Simulation summary

Q: What does PBEsol+D3(BJ) give for HgK2Se4Sn [I-42m, No. 121] ((001) plane strained biaxially by +1.5%)?
A: The E(ε) − E(0) is 1.867 meV/atom and the mean in-plane stress σ_∥ (positive = tensile) is 0.850 GPa.

Q: What does vdW-DF-cx give for MgO ((110) plane strained biaxially by +2.4%)?
A: The volume per atom is 10.1 A^3/atom.
In the lab, unstrained MgO (Fm-3m) shows a volume of 9.34 Å³/atom (diffraction).

Task: estimate the DFT (PBEsol) result for BaSn3Pd [I4mm].
Answer: density of states within about 0.2 eV of the Fermi energy 0.341 states/eV per atom, free-carrier plasma energy averaged over all directions 4.554 eV, in-plane Drude plasma frequency 4.880 eV, intraband plasma energy for polarisation parallel to the c axis 3.821 eV, ⟨ρλ⟩ (orientational average) 19.04 10⁻¹⁶ Ω m² and ρλ perpendicular to the c-axis 17.18 10⁻¹⁶ Ω m²

Task: estimate the mBEEF result for antiperovskite Mn4N [Pm-3m] (at 12 GPa).
Answer: density of states within about 0.2 eV of the Fermi energy 0.886 states/eV per atom, degree of spin polarisation around E_F -39.88 % and largest local spin magnetic moment μ_spin 3.831 μB
Experimentally, Mn4N (Pm-3m) at ambient pressure has an ordered moment of 3.8 μB (for Mn, 1a site).

Task: estimate the hybrid DFT (HSE06) result for PbSiO4 [P-421m].
Answer: calculated smallest direct gap 1.666 eV

Q: What does hybrid DFT (HSE06) give for Br2F2K2Ni [C2/m, No. 12]?
A: The magnetic moment per atom is 0.29 μB/atom.

Q: What does DFT (PBEsol) give for CGaMn3 [Pm-3m, No. 221]?
A: The volume per atom is 10.6 A^3/atom.
As measured, it has a volume of 11.83 Å³/atom (diffraction).

Task: estimate the DFT (PBEsol) result for SnVZr [P4/nmm, No. 129].
Answer: lowest ω_opt(Γ) (< 0 if imaginary) 78.98 cm-1

Task: estimate the DFT (PBEsol) result for Cu2NiPt [I4/mmm, No. 139].
Answer: lowest ω_opt(Γ) (< 0 if imaginary) 144.9 cm-1, phonon-induced electrical resistivity parallel to the basal plane at 300 K 6.422 micro-ohm cm, c-axis ρ_e-ph at 300 K 7.234 micro-ohm cm, λ_ep 0.217 and 300 K electron mean free path 12.96 nm

Q: What does DFT (r2SCAN) give for HNaSZn [R-3m, No. 166]?
A: The E_f is -0.78 eV/atom.

Q: What does DFT (PBEsol) give for La2Pb3Pt [Imm2, No. 44] (remark: without LO-TO splitting)?
A: The highest-frequency Γ mode without LO–TO splitting is 137 cm-1.

Task: estimate the PET-OMat-S (machine-learned potential) result for Sc2TeSe [R-3m].
Answer: Debye temperature from elastic wave velocities 290.6 K